Calculated properties

* SrPt2In2 (space group C2/m), (110) surface, 12.1 Å film: HSE06 D(E) averaged from about 0.2 eV below to about 0.2 eV above EF 0.400 states/eV per atom
* ordered Mg0.5Cd0.5O (010) surface (space group Pmmn), thickness t = 9.0 Å: MS0 E_vac − E_CBM 3.31 eV
* InHBr (001) surface (space group C2/m), thickness t = 4.5 Å: rev-vdW-DF2 E_vac − E_CBM 2.66 eV
* BaSiF6 (001) surface (space group Fm-3m), thickness t = 12.8 Å: PBEsol ionisation energy 8.28 eV
* ZrTa8Nb2 (space group C2/m): MVS D(E) averaged from about 0.4 eV below to about 0.4 eV above EF 1.276 states/eV per atom
* FeCuO3 (space group R-3), (0001) surface, 4.5 Å film: PET-OMat-S+D3(BJ) (machine-learned potential) (remark: not the ground state) specific surface energy 1.04 J/m²
* Au2Ag6Sb (space group Immm), (010) surface, 17.4 Å film: r2SCAN theoretical band gap 0.00 eV
* NaCl-type MgTe: vdW-DF-cx theoretical band gap 0.56 eV; vs experimental value: MgTe (zincblende, F-43m): band gap 3.4 eV (direct, low temperature)
* Ba2AuSb (space group P4/mmm), Ba-site La (LaBa), 1 out of 16: vdW-DF3-opt1 (remark: doubtful: it includes the strain energy of another functional's geometry) substitutional energy -0.02 eV
* ordered W0.75Mo0.25S0.5Se1.5 (space group Cm), W-site Ta (TaW) (next to 6 Se), 1 out of 6: r2SCAN+rVV10 substitutional energy -0.70 eV
* TiSi2-type RuAl2, Ru-site Sr (SrRu), 1 out of 8: TASK theoretical HOMO-LUMO energy gap ΔEHL 0.000 eV
* Zr2Ti4MoN7 (space group P-1), neutral N vacancy (next to 2 Mo and 4 Ti), 42-atom cell, from the pure elements: r2SCAN formation energy E_f 1.25 eV
* Ti8NiIrCo2 (space group I4/mmm): PBEsol+DMFT maximum long-time d-shell magnetic moment in the paramagnetic phase 0.285 Bohr magnetons, maximum instantaneous local moment of a d shell 1.647 Bohr magnetons, QP mass enhancement 1.310
* Fe3Co3Pt2Ni2 (space group P4mm), neutral Co-on-Pt antisite (next to 8 Ni and 4 Pt), 40-atom cell, from the pure elements: PBEsol formation energy E_f 0.36 eV
* In4SbTe3 (100) surface (space group I4/mmm), thickness t = 12.3 Å: r2SCAN electron work function 4.50 eV
* Ti3Al (space group I4/mmm): PBEsol average volume per atom 16.2 Å³/atom; vs experimental value: Ti3Al (P63/mmc): volume 16.72 Å³/atom (300 K, diffraction)